Computed values

Task: estimate the DFT (PBEsol) result for potassium ozonide (#4).
Answer: cell volume per atom 15.3 Å³/atom
In the lab, KO3 (I4/mcm) shows a volume of 16.35 Å³/atom (diffraction).

Task: estimate the r2SCAN meta-GGA result for Sr<sub>2</sub>PtI (#11).
Answer: cell volume per atom 33.0 Å³/atom

Q: What does DFT (PBEsol) give for Sr<sub>2</sub>Al<sub>3</sub>Zn (#166)?
A: The cell volume per atom is 22.5 Å³/atom.

Task: estimate the DFT (PBEsol) result for Mg<sub>2</sub>CdSe<sub>2</sub>Te (#36) (uniaxial strain ε = -1% along [100]).
Answer: cell volume per atom 28.7 Å³/atom

Task: estimate the HSE06 hybrid DFT result for Cs<sub>2</sub>SrPbCl<sub>6</sub> (#225).
Answer: cell volume per atom 37.1 Å³/atom

Task: estimate the MACE-MPA-0 (machine-learned potential) result for CoCrO<sub>3</sub> (#148).
Answer: cell volume per atom 9.8 Å³/atom

Task: estimate the TM result for cubic magnesium silicide (-2% biaxial strain parallel to (111)).
Answer: cell volume per atom 20.1 Å³/atom
In the lab, unstrained Mg2Si (Fm-3m) shows a volume of 21.34 Å³/atom (diffraction).

Task: estimate the DFT (PBEsol) result for NaAlVO<sub>4</sub> (#82).
Answer: cell volume per atom 14.6 Å³/atom